Simulation summary

## rhombohedral ordered Cs0.5RbNa1.5Bi [R-3m]
DFT-PBEsol results
remark: without LO-TO splitting
highest Γ-point phonon frequency: 234 cm^-1

## tetragonal AuTa [P4/nmm], -1.2% [100] uniaxial strain
DFT-HSE06 results
remark: without LO-TO splitting
highest Γ-point phonon frequency: 186 cm^-1

## orthorhombic La2OS2 [Ibam]
MACE-MPA-0 (machine-learned potential) results
remark: without LO-TO splitting
highest Γ-point phonon frequency: 430 cm^-1

## orthorhombic TiHf2N [Immm]
DFT-PBEsol results
remark: without LO-TO splitting
highest Γ-point phonon frequency: 644 cm^-1

## HfZrRu2Sb2 [P-4m2]
HSEsol results
remark: without LO-TO splitting
highest Γ-point phonon frequency: 208 cm^-1

## L12 Mn3Ge [Pm-3m]
DFT-r2SCAN results
remark: without LO-TO splitting
highest Γ-point phonon frequency: 263 cm^-1

## orthorhombic InCuAg2 [Pmm2]
DFT-r2SCAN results
remark: doubtful: it relaxed to a cell whose proportions differ from the given one's by over 8%; without LO-TO splitting
highest Γ-point phonon frequency: 163 cm^-1

## tetragonal AuScLaSi2 [I-4m2]
PET-MAD-S 1.6 (machine-learned potential) results
remark: without LO-TO splitting
highest Γ-point phonon frequency: 355 cm^-1

## rhombohedral AgCo3NbTa [R3m]
SevenNet-l3i5 (machine-learned potential) results
remark: without LO-TO splitting
highest Γ-point phonon frequency: 353 cm^-1

## tetragonal PdTa [P4/nmm], uniaxially strained by +1.6% along [100], zero transverse strain
DFT-r2SCAN results
remark: without LO-TO splitting
highest Γ-point phonon frequency: 191 cm^-1

## 1T-PtS2 [P-3m1], +3.38% shear strain between [1-100] and [0001]
DFT (LDA) results
remark: doubtful: it relaxed to a cell whose proportions differ from the given one's by over 8%; without LO-TO splitting
highest Γ-point phonon frequency: 339 cm^-1
experimental value: PtS2 (P-3m1): highest zone-centre phonon 343 cm⁻¹ (film, Raman)

## SrZnSi2N4 [I-4]
DFT-PBEsol results
remark: without LO-TO splitting
highest Γ-point phonon frequency: 888 cm^-1